Computed values

r2SCAN with HSE06 band edges run on Br3CLiN2Sr2 (Fd-3m), point defect Na(Sr) (remark: further charges may be stable) finished: ZPL (e⁻ capture at q = 0) = 3.94 eV, Franck-Condon shift dFC for capture of an electron by a center of charge 0 = 0.98 eV, mean energy of the phonons coupled to electron capture by a center of charge 0 = 48 meV, lower bound on the Huang–Rhys factor S for electron capture in charge state 0 = 20.3, classical CC-diagram barrier to nonradiative electron trapping by a defect of charge 0 = 2.24 eV, luminescence band maximum for radiative capture of an electron by the defect with charge 0 = 2.96 eV
r2SCAN+rVV10 run on BaGaY (Cmcm) finished: energy cost of exfoliation per unit area (ΔE_exf) = 41.8 meV Å⁻², exfoliation energy = 123 meV/atom, monolayer DOS at EF = 0.86 per eV per atom, monolayer work function = 2.30 eV, net magnetic moment of the monolayer = 0.38 μB per formula unit
r2SCAN+U+rVV10 run on CrO5P (P4/n) finished: ΔHf = -2.07 eV per atom
r²SCAN run on Ni6Si6Y (P-4b2), (100) facet, terminated by a half layer of Y over Ni finished: γ_avg = 1.78 J/m^2, average isotropic surface stress (positive = tensile) = 2.1 N/m
r2SCAN with HSE06 band edges run on Mg2S4Sn (Pnma), point defect V(S), Wyckoff position 8d at (0.17, 0.5, 0.24), chemical potential limit that minimizes the defect formation energy (remark: further charges may be stable) finished: ΔEf(q = +2) with the Fermi energy at the VBM = -0.90 eV, ΔEf(q = +1) with the Fermi energy at the VBM = 0.22 eV, ΔEf(q = 0) with the Fermi energy at the VBM = 1.24 eV
HSE run on PtSe4V (Cm) finished: calculated Eg (monolayer) = 1.04 eV
r2SCAN+rVV10 run on K2NaH2IO6·4H2O (P-1) finished: first-neighbor distance r(H–O) = 0.97 Å, first-neighbor distance r(I–O) = 1.83 Å, first-neighbor distance r(Na–O) = 2.30 Å, first-neighbor distance r(K–O) = 2.65 Å
r2SCAN with HSE06 band edges run on N2SrTi (P4/nmm), point defect Ti(Sr) (remark: further charges may be stable) finished: double donor level (2+/+) above Ev = 1.61 eV, double donor level (2+/+) below Ec = 0.35 eV
r²SCAN run on α-CeIr2Si2, (001) facet, terminated by a half layer of Ce over Si finished: out-of-plane displacement of outer cerium atoms (positive away from the slab centre) = -0.25 Å
RPA+ on r2SCAN's orbitals run on AlN, diffusion of interstitial O, neutral (remark: this method missed its lab check) finished: 3D migration barrier = 1.96 eV
r²SCAN run on GdHoTi2O7 (Fd-3m), random alloy (remark: The cell didn't keep the structure that is given, since the atoms of one kind of site moved 0.10 Å together, so its values are those of a distorted form) finished: atomic volume = 11.8 Å³/atom
r²SCAN run on CuGeO3 (R-3), (02-21) surface, ending in Cu over O (out of CuO2), O (out of GeO2), O (out of GeO), Ge (out of GeO), GeO (out of GeO2), O, CuO (out of CuO2), Cu, O, O and GeO, from the bulk band edges finished: electron affinity = 4.41 eV
r²SCAN run on LaNi3 (R-3m), (0001) facet, terminated by Ni over La and, on the other side, terminated by La over 3 Ni finished: γ_avg = 1.09 J/m^2, average isotropic surface stress (positive = tensile) = 3.3 N/m
r²SCAN run on Ho5Ge3C (P63/mcm), (10-11) surface, ending in half a plane of C over Ho finished: out-of-plane displacement of outer carbon atoms (positive away from the slab centre) = -1.66 Å
HSE run on bixbyite O3Sc2, V(O)-mediated F(O) diffusion, +1 charge state (remark: At the highest saddle the closed shell isn't the lowest electronic state) finished: 3D migration barrier = 2.63 eV, highest saddle-point energy for solute jumps = 2.36 eV
r²SCAN run on VW3 (Fm-3m), (111) surface, ending in half a plane of V over W finished: azimuthally averaged tensile surface stress = 1.5 N/m
r²SCAN run on Mo3Al8 (C2/m), dilute Y solute (remark: it replaces Al; with a chemical potential of -0.44 eV for the replaced atom) finished: solution energy referenced to the solute's elemental chemical potential = 1.18 eV
r2SCAN with HSE06 band edges run on Li7NbO6 (R3), point defect V(O), on the 9b lattice site at 0.05, 0.68, 0.1 (remark: The perfect crystal gains by a distortion that a defect or a carrier set off in another calculation, so it is probably unstable at 0 K, and these numbers are for the undistorted form) finished: double donor level (2+/+) above Ev = 3.24 eV, double donor level (2+/+) below Ec = 2.12 eV, donor level (+/0) above Ev = 4.10 eV, donor level (+/0) below Ec = 1.26 eV, acceptor level (0/-) above Ev = 4.71 eV, acceptor level (0/-) below Ec = 0.65 eV
r2SCAN with HSE06 band edges run on CdCu2GeSSe3 (Cm), point defect V(Cd) finished: acceptor level (0/-) above Ev = 0.04 eV, acceptor level (0/-) below Ec = 0.98 eV, double acceptor level (-/2-) above Ev = 0.17 eV, double acceptor level (-/2-) below Ec = 0.85 eV
HSE run on YxBi1−xVO4 (x = 0.5) (I41/amd), random alloy finished: bandgap calculated with spin–orbit coupling (SOC) = 4.18 eV; vs experimental value: undoped Y0.5Bi0.5VO4 (alloy, I41/amd): band gap = 2.7 eV (diffuse reflectance onset)
HSE run on beta-O2Se (Pmc21), (010) facet, terminated by O over SeO, from the bulk band edges finished: E_vac − E_VBM = 9.40 eV
HSE run on BBiO3 (P21/c), point defect Sn(Bi) finished: transition level (+/-) above Ev = 2.17 eV, transition level (+/-) below Ec = 2.26 eV
r2SCAN with HSE06 band edges run on CuAlS2 (P-4m2), Al on Cu's site, in the growth that favours it most (remark: further charges may be stable) finished: defect formation energy E^f for a mid-gap Fermi level = 2.05 eV
r²SCAN run on IrPTi (Pnma), (100) facet, terminated by Ti over Ir finished: out-of-plane displacement of outer titanium atoms (positive away from the slab centre) = -0.34 Å